* TiCl4 in P21/c: vdW-DF-cx unit-cell edge length a 9.918 Å, cell length b 6.662 Å, c lattice constant 9.943 Å, beta 102.23 °
* B20 FeGe in P2₁3: optB88-vdW V/N 12.7 A^3/atom [experiment: volume 12.89 Å³/atom (diffraction)]
* chalcopyrite CuGaSe₂: OFR2 unit-cell edge length a 5.571 Å, c lattice constant 11.054 Å [experiment: a = 5.614, c = 11.022 Å (chalcopyrite, X-ray diffraction)]
* Pd₃P₂S₈ in P-3m1: HSE06 unit-cell edge length a 7.221 Å, c lattice constant 7.517 Å [experiment: a = 6.836, c = 7.239 Å (diffraction)]
* chalcostibite CuSbS₂: PBEsol calculated energy band gap 0.62 eV [experiment: band gap 1.5 eV]
* monoclinic Ga₂Se₃, structure relaxed at the r²SCAN level: PBE0 calculated lowest direct bandgap 2.75 eV [experiment: band gap 1.98 eV (β, 300 K, electrical)]
* Mn₂Al₃Si₃O₁₁(OH)₃ in P2₁/m: SCAN unit-cell edge length a 8.625 Å, cell length b 5.733 Å, c lattice constant 9.657 Å, beta 109.17 °
* pyrochlore La₂Hf₂O₇: PBE0 calculated lowest direct bandgap 6.69 eV
* CdI2-type VCl₂: PBE ΔEf -1.22 eV per atom [experiment: formation enthalpy -452 kJ/mol (298 K)]
* TmAu3 in Pmmn: HSE06, corrected for spin-orbit coupling ΔEf -0.73 eV per atom
* Cs₂ZnSn₃Se₈ in P2₁2₁2₁, using the r2SCAN-rVV10 relaxed structure: PBE0 (remark: it relaxed far from the starting structure) calculated energy band gap 2.67 eV [experiment: band gap 2.12 eV (orthorhombic)]
* rock-salt CaO in Fm-3m: RPBE TO phonon frequency at Γ 235 cm^-1 [experiment: zone-centre TO phonon 300 cm⁻¹ (infrared)]
* FeSiO₃ in Pbca: HSEsol incompressibility 90 GPa [experiment: bulk modulus 101 GPa (295 K, Voigt-Reuss-Hill average of measured elastic constants)]
* cubic CaTiO3 in Pm-3m: PBE0 V/N 11.3 A^3/atom [experiment: CaTiO3 (Pnma): volume 11.18 Å³/atom (diffraction)]
* potassium red bronze (KMo₃O₉): r2SCAN+rVV10 spin moment per Mo atom 0.00 Bohr magnetons
* ReCl3 in R-3m: r2SCAN+rVV10 unit-cell edge length a 10.215 Å, c lattice constant 20.300 Å [experiment: a = 10.27, c = 20.37 Å]
* Li₂SiO₃ in Cmc2₁: BEEF-vdW ΔEf -2.58 eV per atom [experiment: formation enthalpy -1649.5 kJ/mol (orthorhombic, 298.15 K)]
* rutile-type NiF₂: r2SCAN vL 6.26 km s⁻¹, transverse sound velocity vt 3.07 km s⁻¹, Debye temperature (ΘD) 448 K [experiment: longitudinal speed of sound 6.147 km/s (rutile, 300 K, isotropic Hill average from single-crystal elastic constants, ultrasonic pulse), transverse speed of sound 3.088 km/s (rutile, 300 K, isotropic Hill average from single-crystal elastic constants, ultrasonic pulse), Debye temperature 459 K (single crystal, from elastic constants)]
* BiMg₂VO₆ in Pnma: r2SCAN+D3 ΔEf -2.50 eV per atom
* Mg₂Si in Fm-3m: HSE06 V/N 21.2 A^3/atom [experiment: volume 21.34 Å³/atom (diffraction)]
* RhPb in P6/mmm: r2SCAN0 unit-cell edge length a 5.649 Å, c lattice constant 4.419 Å [experiment: a = 5.678, c = 4.428 Å (CoSn type, X-ray diffraction)]
* BN in F-43m: revPBE+D3 unit-cell edge length a 3.602 Å [experiment: a = 3.615 Å (zinc blende, high-pressure form)]
* KV4O10 in Cmcm: r2SCAN+D4 (remark: in its own antiferromagnetic order) net spin moment 0.00 μ_B/atom
* α-CsPbCl₃, using the r2SCAN-rVV10 relaxed structure: G₀W₀@HSE06 calculated lowest direct bandgap 3.94 eV
* zinc-blende BP in F-43m: PBEsol incompressibility 169 GPa [experiment: bulk modulus 173 GPa (zinc blende, elastic measurements)]
* Ge, structure relaxed at the r²SCAN level: QSGW calculated energy band gap 0.97 eV
* theta-CuAl₂ in I4/mcm: r2SCAN+D4 ΔEf -0.15 eV per atom [experiment: formation enthalpy -9.75 kcal/mol (298 K)]
* A-type Pr2O3 in P-3m1: LDA V/N 15.2 A^3/atom [experiment: Pr2O3 (P321): volume 15.40 Å³/atom (diffraction)]
* BaH₂ in Pnma: BLYP unit-cell edge length a 6.978 Å, cell length b 4.200 Å, c lattice constant 7.984 Å [experiment: a = 6.792, b = 4.168, c = 7.858 Å (diffraction, on the paper's own axes)]
* marcasite-type FeSe₂: r2SCAN+D3 net spin moment 0.00 μ_B/atom
* GaV4S8 in F-43m: PBE0 net spin moment 0.54 μ_B/atom [experiment: saturation moment per atom 0.062 μB]
* tetragonal TbPO₄: SCAN ΔEf -3.33 eV per atom [experiment: formation enthalpy -3.401 eV/atom (powder, 298.15 K, oxide-melt solution calorimetry)]